CGe3Si3Sn [Cm], +2.4% uniaxial strain along [001]
functional: PET-MAD-S 1.6 (machine-learned potential)
total energy per atom referenced to zero strain: 5.126 meV atom⁻¹
uniaxial stress (+ tensile, − compressive): 3.438 GPa

HfSe8Zr3 [C2/m], +1.2% uniaxial strain along [100]
functional: PBEsol
volume: 25.0 Å^3/atom

CdHgTe2 [P-4m2]
functional: PBEsol
frequency of the lowest Γ-point optical mode (negative values denote imaginary frequencies): 26.00 cm-1

HfSi4Ti [Amm2]
functional: r²SCAN+rVV10
density of states N(E) averaged over approximately E_F ± 0.2 eV: 0.211 states/eV per atom

BaO6SrZr2 [Amm2], +3% biaxial strain in the (010) plane
functional: PBE
cell length a: 8.658 Å
b: 5.831 Å
cell length c: 6.136 Å
mass per unit volume: 5.396 g/cm³
nearest-neighbor distance averaged over all atoms: 2.231 Å
minimum first-shell distance around O: 2.069 Å

Co2Fe3Ni [P4/mmm]
functional: optB88-vdW
remark: doubtful: it includes the strain energy of another functional's geometry
enthalpy of formation: 0.02 eV/atom

HfO6Sr2Ti [Amm2], -4.5% uniaxial strain along [010], other dimensions held
functional: PBEsol
uniaxial stress (+ tensile, − compressive): -14.64 GPa

TaP (tantalum monophosphide) [I4_1md], +1.12% shear strain between [100] and [001]
functional: PBE
frequency of the lowest Γ-point optical mode (negative values denote imaginary frequencies): 139.3 cm-1

O5SnW [I4mm]
functional: PBEsol
enthalpy of formation: -1.74 eV/atom

Ga6In2Se7Te [P3m1], +1.8% shear strain between [1-100] and [0001]
functional: PBE+D3(BJ)
harmonic mean of the directional hole effective masses: 0.146 m₀
total energy per atom referenced to zero strain: 0.261 meV atom⁻¹
shear stress: 0.178 GPa

Al7As8Ga [P-4m2], +2% biaxial strain in the (001) plane
functional: PBEsol
frequency of the lowest Γ-point optical mode (negative values denote imaginary frequencies): 79.62 cm-1

CNNb2 [P4/mmm], +4.5% uniaxial strain along [100]
functional: LAK
density of states N(E) averaged over approximately E_F ± 0.2 eV: 0.459 states/eV per atom
mean Fermi speed: 7.704 10⁵ m/s
total energy per atom referenced to zero strain: 26.55 meV atom⁻¹
uniaxial stress (+ tensile, − compressive): 15.45 GPa

SnCl4 (tetrachlorostannane) [P2/c]
functional: GLLB-SC
m_e*: 0.93 m₀

As2FeMn2O9 [I4cm]
functional: PBE+U
volume: 15.7 Å^3/atom

MnFePtNi9 [P4mm]
functional: MACE-MPA-0 (machine-learned potential)
frequency of the lowest Γ-point optical mode (negative values denote imaginary frequencies): 89.92 cm-1

In2Ga3N5 [R3m]
functional: LDA
enthalpy of formation: -0.49 eV/atom

Cl2N2TiZr [Pmm2]
functional: LDA
theoretical band gap: 0.93 eV

HgNa4P2 [R-3m]
functional: PBEsol
enthalpy of formation: -0.35 eV/atom

Ag2F14NiV2 [C2/m]
functional: r2SCAN
maximum local spin moment: 1.760 μB

Ta2WMo2 [C2/m], +1% biaxial strain in the (001) plane
functional: LDA
theoretical band gap: 0.00 eV

C2MnO6 [P2_1/c], no spin
functional: r²SCAN+D3(BJ)
total energy relative to the ferromagnetically initialized calculation: 2482 meV per Mn atom

YFeO3 (YFO) [Pm-3m]
functional: PBE
volume: 10.7 Å^3/atom
experiment: YFeO3 (Pnma): volume 11.19 Å³/atom (diffraction)

ZrGeSi4N8 [Pm], -3.6% biaxial strain in the (001) plane, other dimensions held
functional: MACE-MPA-0 (machine-learned potential)
total energy per atom referenced to zero strain: 43.05 meV atom⁻¹
avg. in-plane stress (+ = tension): -17.21 GPa

ZrMoN2 [P-3m1], -1.5% biaxial strain in the (0001) plane
functional: PBE
cell length a: 2.926 Å
cell length c: 5.892 Å
mass per unit volume: 8.181 g/cm³
nearest-neighbor distance averaged over all atoms: 2.214 Å
minimum first-shell distance around Zr: 2.298 Å
largest Zr–ligand distance in the first coordination shell: 2.298 Å